Compound & Space group & System & experimental value & Method & Remark & ω$_{max}$(Γ) [cm^-1] \\
\hline
ordered Ge$_{0.875}$Si$_{0.125}$ & No. 25 & +3% biaxial strain in the (100) plane & - & GFN1-xTB (tight binding) & without LO-TO splitting & 295 \\
tetragonal platinum monosulfide & - & +3% biaxial strain in the (100) plane & - & PBEsol & without LO-TO splitting & 437 \\
ordered Si$_{0.5}$Ge$_{0.5}$ & No. 164 & - & Si0.5Ge0.5 (diamond-type random alloy, Fd-3m): highest zone-centre phonon 490 cm⁻¹ (film, 300 K, Raman scattering) & LDA & without LO-TO splitting & 491 \\
AlZnScO$_{4}$ & No. 160 & - & - & MACE-MPA-0 (machine-learned potential) & without LO-TO splitting & 665 \\
Zn$_{6}$SSe$_{5}$ & No. 8 & - & - & PET-OMAD-S (machine-learned potential) & without LO-TO splitting & 301 \\
Al$_{3}$BP$_{4}$ & No. 215 & - & - & r2SCAN+D4 & without LO-TO splitting & 578 \\
vacancy-ordered double perovskite cesium hexachlorotellurate & - & - & highest zone-centre phonon 289 cm⁻¹ (single crystal, Raman) & PET-OMAD-S (machine-learned potential) & without LO-TO splitting & 279 \\
hcp aluminium & - & - & - & PBE & without LO-TO splitting & 310 \\
ordered ZnS$_{0.5}$Se$_{0.5}$ & No. 115 & - & - & PET-OMAD-S (machine-learned potential) & without LO-TO splitting & 284 \\
SnHfPb$_{2}$O$_{6}$ & No. 107 & - & - & SevenNet-l3i5 (machine-learned potential) & without LO-TO splitting & 758 \\
zincblende hafnium monocarbide & - & - & - & PBEsol & without LO-TO splitting & 562 \\
α-cobalt metal & No. 194 & - & - & PET-OMat-S (machine-learned potential) & without LO-TO splitting & 264 \\